DFT results

Task: estimate the DFT-PBE result for NdMg7 [P4/mmm].
Answer: G-modulus 23 GPa and Young's modulus (Y) 57 GPa

Task: estimate the DFT (r2SCAN) result for MoBeB [P6_3/mmc].
Answer: net magnetic moment μ 0.00 Bohr magnetons per atom

Task: estimate the hybrid DFT (HSE06) result for LiLaNb2O7 [I-4m2].
Answer: calculated electronic band gap 3.06 eV

Q: What does DFT (r2SCAN) give for CoCrMoO6 [P-42_1m]?
A: The net magnetic moment μ is 0.33 Bohr magnetons per atom.

Q: What does DFT-PBE give for Mn6Co7 [R-3m]?
A: The max. atomic moment is 3.39 μ_B, the magnetization is 0.00 T, the magnitude of the spin polarization at the Fermi level is 0.0 % and the E(lowest non-FM order) − E(FM) is -48 meV per magnetic atom.

Q: What does PBEsol, at 300 K with vibrations give for NaRhS2 [R-3m]?
A: The PBEsol volume at room temperature including vibrational effects is 17.62 Å3/atom.

Q: What does DFT (r2SCAN) give for GdOsIr [Imma]?
A: The max. atomic moment is 7.10 μ_B, the magnetization is 1.44 T, the magnitude of the spin polarization at the Fermi level is 15 % and the E(lowest non-FM order) − E(FM) is 28 meV per magnetic atom.

Q: What does DFT (r2SCAN) give for K4Mn3NiP4 [P-42m] (remark: the magnetic order is undecided)?
A: The max. atomic moment is 3.79 μ_B, the magnetization is 0.13 T, the magnitude of the spin polarization at the Fermi level is 100 % and the E(lowest non-FM order) − E(FM) is -148 meV per magnetic atom.

Q: What does r2SCAN+U give for FeTcF7 [P-1]?
A: The E(lowest non-FM order) − E(FM) is -84 meV per magnetic atom.

Task: estimate the r2SCAN+rVV10 result for ordered Ba0.8Ca0.2S [R-3m].
Answer: E_form -2.42 eV per atom

Q: What does DFT (r2SCAN) give for Eu2HfO4 [P2_1/c]?
A: The net magnetic moment μ is 2.00 Bohr magnetons per atom.

Task: estimate the r2SCAN+U result for Ca2AlVO6 [R-3].
Answer: net magnetic moment μ 0.00 Bohr magnetons per atom

Task: estimate the DFT (r2SCAN) result for SrTcSbF [P4/nmm].
Answer: calculated electronic band gap 0.00 eV

Task: estimate the DFT (r2SCAN) result for Ba2MnNbO6 [I4/mmm].
Answer: first-step CO2 uptake by mass 4.2 %

Task: estimate the DFT (r2SCAN) result for the MgCu2Si2 (112) surface [I4/mmm].
Answer: surface energy 1.06 J m⁻²

Task: estimate the r2SCAN+U result for Ni2ScMoO6 [P1].
Answer: D_calc 5.48 g cm⁻³

Q: What does vdW-DF-cx give for ordered Sr0.5Ca0.5Se0.5S0.5 [P4mm]?
A: The D_calc is 3.77 g cm⁻³.

Q: What does DFT-PBE give for Ca3Hg [Pnma]?
A: The D_calc is 3.75 g cm⁻³, the formation energy with respect to competing phases is -1 meV atom⁻¹, the cohesive energy of the solid is 1.79 eV per atom and the density of states at the Fermi level is 1.01 per eV per atom.

Task: estimate the DFT (r2SCAN) result for SrNiGe2 [Cmcm].
Answer: volume per atom 19.7 Å3/atom

Task: estimate the r2SCAN with spin-orbit coupling, self-consistent result for BaMnPb [P4/nmm].
Answer: MAE per unit volume K in r2SCAN with self-consistent spin-orbit coupling 1.95 MJ/m³ and self-consistent r2SCAN magnetic anisotropy energy per magnetic atom 1.178 meV

Q: What does DFT (r2SCAN) give for AgPb2SbTe4 [P4/mmm]?
A: The volume per atom is 31.6 Å3/atom.

Q: What does r2SCAN+rVV10 give for KAlH4P4O14 [P-1]?
A: The volume per atom is 10.9 Å3/atom.

Task: estimate the r2SCANh result for marcasite LiO2 [Pnnm].
Answer: calculated electronic band gap 1.65 eV

Task: estimate the DFT (r2SCAN) result for DyMgRhPb [F-43m].
Answer: D_calc 10.35 g cm⁻³ and formation energy with respect to competing phases 204 meV atom⁻¹

Task: estimate the r2SCAN+U result for MgMnSi2O6 [C2].
Answer: max. atomic moment 4.21 μ_B, magnetization 0.00 T and E(lowest non-FM order) − E(FM) -20.6 meV per magnetic atom

Q: What does DFT (r2SCAN) give for Tl4GeS4 [Cc]?
A: The volume per atom is 28.7 Å3/atom.
Experimentally, it has a volume of 27.51 Å³/atom (diffraction).

Task: estimate the r2SCAN+U result for AgCoF4 [Cmcm].
Answer: net magnetic moment μ 0.00 Bohr magnetons per atom

Task: estimate the DFT (r2SCAN) result for LiCaFeF6 [P42nm] (remark: the magnetic order is undecided).
Answer: max. atomic moment 4.04 μ_B, magnetization 0.52 T and E(lowest non-FM order) − E(FM) 0.0 meV per magnetic atom

Task: estimate the DFT (r2SCAN) result for Ni6Al2B [Fm-3m].
Answer: E_form -0.45 eV per atom

Task: estimate the hybrid DFT (HSE06) result for Mg2ZnAs2 [P3m1].
Answer: volume per atom 20.2 Å3/atom

Q: What does r2SCAN+rVV10 give for LaNi4Ga [Cmmm]?
A: The D_calc is 8.53 g cm⁻³, the formation energy with respect to competing phases is -32 meV atom⁻¹, the cohesive energy of the solid is 4.89 eV per atom and the density of states at the Fermi level is 0.37 per eV per atom.

Task: estimate the DFT (r2SCAN) result for Zr5RuSb2 [I4/mcm].
Answer: D_calc 7.66 g cm⁻³, formation energy with respect to competing phases 74 meV atom⁻¹, cohesive energy of the solid 5.64 eV per atom and density of states at the Fermi level 0.96 per eV per atom